First-principles data

| Compound | Symmetry | System | experimental value | Theory | Remark | Result |
|---|---|---|---|---|---|---|
| Sc8BiSbTe6 | Fmm2 | +1% uniaxial strain along [010] | - | r²SCAN | - | atomic volume 26 A^3/atom |
| Ti2CoCu | I4/mmm, No. 139 | - | - | LDA | - | density of states within about 0.2 eV of the Fermi energy 1.163 states/eV per atom; largest atomic spin magnetic moment 0.000 Bohr magnetons |
| Rb2NaCoH6 | P-3m1, No. 164 | - | - | HSEsol | - | atomic volume 16 A^3/atom |
| InSeBr | P2_1/m, No. 11 | - | - | PET-OMat-S+D3(BJ) (machine-learned potential) | - | atomic volume 28 A^3/atom |
| MgTiRh4Zn2 | P4/mmm, No. 123 | P4/mmm order with 67% unlike pairs | - | GGA-PBEsol | - | density of states within about 0.4 eV of the Fermi energy 0.421 states/eV per atom; relative energy vs. the P4/mmm ordering with 100% heteroatomic pairs -0.251 meV/atom |
| Ag6Si2O7 | P2/c, No. 13 | - | - | r²SCAN | - | refractive index at 589 nm 2.460; refractive index at 193 nm 1.886; k (193 nm) 0.929 |
| Hg5Sn2S7 | C2/m, No. 12 | at 2 GPa | - | HSEsol | - | computed band-gap energy 0.0 eV |
| FePt3 | I4/mmm, No. 139 | +1.5% biaxial strain in the (001) plane, other dimensions held | - | EAM (force field) | - | energy relative to the unstrained structure 11.48 meV/atom; mean in-plane stress σ∥ (positive = tensile) 8.584 GPa |
| Co | Fm-3m | -3% uniaxial strain along [001] | unstrained Co (close-packed cubic, Fm-3m): saturation moment per atom = 1.7 μB | WC | - | magnetic moment per atom 1.6 μ_B/atom |
| CoPt3Mn4 | C2/m, No. 12 | - | - | HSE | not the ground state | computed band-gap energy 0.0 eV |
| HfCoNi4 | F-43m | - | - | PET-OMat-S (machine-learned potential) | - | longitudinal wave velocity of the polycrystalline aggregate 5.361 km/s; polycrystalline shear wave velocity 2.908 km/s; Debye temperature from elastic constants 417.3 K |
| Ba2ScBiO6 | R-3, No. 148 | - | - | LDA | - | computed band-gap energy 2.0 eV |
| L21 MnCo2Ge | - | +1.5% biaxial strain in the (001) plane | unstrained MnCo2Ge (Fm-3m): saturation moment per atom = 1.232 μB | r²SCAN | - | magnetic moment per atom 1.3 μ_B/atom |
| ZrGe2O6 | P-31m | - | - | MACE-MPA-0 (machine-learned potential) | - | stiffness matrix element C44 122.9 GPa; ν_VRH 0.273; longitudinal wave velocity of the polycrystalline aggregate 7.603 km/s; polycrystalline shear wave velocity 4.246 km/s; Debye temperature from elastic constants 635.1 K |
| FePt2Cd | P4/mmm, No. 123 | - | - | N12 | - | ΔEf -0.2 eV/atom |
| ZnGa2Se4 | Fd-3m, No. 227 | -1.5% uniaxial strain along [110] | unstrained ZnGa2Se4 (phase not stated): density = 5.21 g/cm³ (structure assignment uncertain) | HSE | - | density 5.665 g cm⁻³; mean nearest-neighbour (NN) spacing 2.502 Å; min. Ga–1NN distance 2.568 Å; maximum distance from Ga to its first-shell neighbors 2.608 Å; ⟨ε⊥⟩ 0.483 % |
| RhCo3N | Pm-3m | - | - | PET-OMat-S (machine-learned potential) | without LO-TO splitting | ω_max(Γ) 545 1/cm |
| Au3Sn4 | C2/m | - | - | GGA-PBEsol | - | atomic volume 24 A^3/atom |
| ordered Zr0.5Ti0.5Ir3 | Fm-3m, No. 225 | +0.8% uniaxial strain along [001] | - | TM | - | density of states within about 0.2 eV of the Fermi energy 0.717 states/eV per atom; energy relative to the unstrained structure 0.885 meV/atom; uniaxial stress (tension positive) 2.790 GPa |
| La3YAu4Sn4 | C2/m, No. 12 | - | - | PET-OMat-S (machine-learned potential) | - | ΔEf -0.8 eV/atom |
| ZrAs2O6F2 | P-3m1, No. 164 | +2.4% uniaxial strain along [0001], other dimensions held | - | evGW0@r²SCAN | - | computed band-gap energy 7.4 eV |
| Fe6InGe | P4/mmm | +4.5% shear strain between [110] and [001] | - | PBEsol+DMFT | - | largest local d moment surviving at long times in the paramagnet 1.925 Bohr magnetons; max. instantaneous d moment 2.376 Bohr magnetons |
| Zr5PtFe4 | P4/mmm, No. 123 | spins alternating (110) planes | - | GGA-PBEsol | - | atomic volume 16 A^3/atom |
| vacancy-ordered double perovskite Cs2TeBr6 | Fm-3m, No. 225 | - | bulk modulus = 14 GPa (powder, synchrotron X-ray diffraction to 10.3 GPa in neon) | HSE | - | B0 8 GPa |
| Na4Cu2I5Cl | C2/m, No. 12 | - | - | AM05 | - | conduction-band effective mass 0.26 mₑ |
| C28H22O2S4 | P2_1/c, No. 14 | - | - | rVV10 | - | lowest optical-branch frequency at the BZ center (negative for an imaginary mode) 17.93 1/cm |
| Ti4Mo3 | Cm, No. 8 | - | - | HSE | - | density of states within about 0.2 eV of the Fermi energy 0.742 states/eV per atom |
| Mg2SrUO6 | R-3, No. 148 | - | - | TASK | - | computed band-gap energy 2.7 eV |
| GeSi13 | Cm | at 1.5 GPa | - | Tersoff (force field) | - | atomic volume 20 A^3/atom |
| Au2InBi | P4/mmm, No. 123 | -1.5% uniaxial strain along [100] | - | HSEsol | doubtful: the k-mesh, or the interpolation on it, may be too coarse | density of states within about 0.2 eV of the Fermi energy 0.413 states/eV per atom; mean Fermi velocity ⟨vF⟩ 9.762 10⁵ m/s; energy relative to the unstrained structure -1.205 meV/atom; uniaxial stress (tension positive) 0.942 GPa |
| GaAl3BAs5 | R3m, No. 160 | R3m order with 21% unlike pairs | - | HSE | - | atomic volume 21 A^3/atom |
| Ba2Ca2Ag4BiSb3 | Cm | - | - | GGA-PBEsol | - | average Ag-site bond length (first coordination sphere) 2.913 Å |